An isolated sheet of CoSe (bilayer, 180° twist, Se on top of Se) was studied in rVV10, where its work function equals 4.54 eV.
CoNiAlSi2 in P2/c (2 + 2 superlattice) was studied in PBEsol, where its cell volume per atom equals 12.3 Å3/atom.
hexagonal MoP in No. 187 was studied in PBEsol+DMFT, where its computed band-gap energy equals 0.00 eV. In the lab, it shows a band gap of 0 eV (a metal, no gap).
Within OFR2, tetragonal Al2Au2Ba in No. 129 is found to have an optical reflectivity at a wavelength of 589 nm of 66.72 %, an extinction coefficient κ (λ = 589 nm) of 3.796, an index of refraction n for 193 nm light of 0.971 and an extinction coefficient κ (λ = 193 nm) of 1.716.
tetragonal RuPdBaSi2 in No. 119 was studied in LDA, where its computed band-gap energy equals 0.00 eV.
Within WC, hexagonal ZrHfCS in No. 187 is found to have an electronic DOS in a window of about ±0.4 eV centered on the Fermi energy of 0.225 states/eV per atom.
cubic AlNiPdTi in No. 216 was studied in HSE06 (remark: doubtful: it includes the strain energy of another functional's geometry), where its ΔH_f equals -0.73 eV/atom.
tetragonal Ba2HFI2 in No. 115 ((1+1) SL) was studied in PET-MAD-S 1.6 (machine-learned potential), where its cell volume per atom equals 29.0 Å3/atom.
tetragonal InCuAuNi in No. 131 was studied in PBEsol, where its electronic DOS in a window of about ±0.4 eV centered on the Fermi energy equals 0.411 states/eV per atom.
Within MACE-MPA-0 (machine-learned potential), tetragonal Zn2Ru2Y4BC in No. 123 ((1+1) SL) is found to have a cell volume per atom of 19.9 Å3/atom.
Within LDA, trigonal Al3CuSc2 in No. 156 is found to have an electronic DOS in a window of about ±0.4 eV centered on the Fermi energy of 0.603 states/eV per atom.
Within HISS, orthorhombic CoHfB3 in No. 63 is found to have an electronic DOS in a window of about ±0.4 eV centered on the Fermi energy of 0.122 states/eV per atom.
tetragonal Na2K2PoTe in No. 129 ((2+2) SL) was studied in sX-LDA, where its optical absorption threshold at 10 per micron equals 3.021 eV, its optical reflectivity at a wavelength of 589 nm equals 17.85 %, its index of refraction n for 589 nm light equals 2.444, its extinction coefficient κ (λ = 589 nm) equals 0.195, its index of refraction n for 193 nm light equals 1.028 and its extinction coefficient κ (λ = 193 nm) equals 1.523.
Within MACE-MPA-0 (machine-learned potential), monoclinic NbTaLa2O8 in No. 8 ((1+1) SL) is found to have a ΔH_f of -3.33 eV/atom.
Within MS2, tetragonal Ba2KRbP2 in No. 115 ((1+1) SL) (remark: doubtful: it includes the strain energy of another functional's geometry) is found to have a ΔH_f of -0.73 eV/atom.
tetragonal SnBaN2 in No. 122 was studied in GLLB-SC, where its hole eff. mass (directional harmonic avg.) equals 1.569 m₀.
Within rev-vdW-DF2, monoclinic Sn2Pb2TeSSe2 in No. 8 ((1+1) SL) is found to have a ΔH_f of -0.47 eV/atom.
Within PBEsol+DMFT, tetragonal Pt2Rh in No. 139 is found to have a largest local d moment surviving at long times in the paramagnet of 0.248 μB, a highest instantaneous on-site magnetic moment of the d electrons of 1.304 μB and a quasiparticle mass enhancement 1/Z of 1.136.
tetragonal MnWTa2 in No. 123 was studied in r2SCAN, where its electronic DOS in a window of about ±0.4 eV centered on the Fermi energy equals 0.533 states/eV per atom.
Within rVV10, a sheet of CaMgSbI (two layers, parallel, I over Sb) is found to have a VBM depth below vacuum of 5.26 eV.
Within rVV10, CuAuS2F2 in P2/c (2 + 2 superlattice) is found to have an electronic DOS in a window of about ±0.4 eV centered on the Fermi energy of 0.396 states/eV per atom.
Within r2SCAN, monoclinic V2LuLaO8 in No. 13 ((2+2) SL) is found to have a computed band-gap energy of 3.32 eV.
orthorhombic PtNbGe in No. 62 was studied in optB88-vdW (remark: doubtful: it includes the strain energy of another functional's geometry), where its ΔH_f equals -0.43 eV/atom.
Within PBEsol, rhombohedral Pd3CoFe in No. 160 is found to have a cell volume per atom of 13.3 Å3/atom.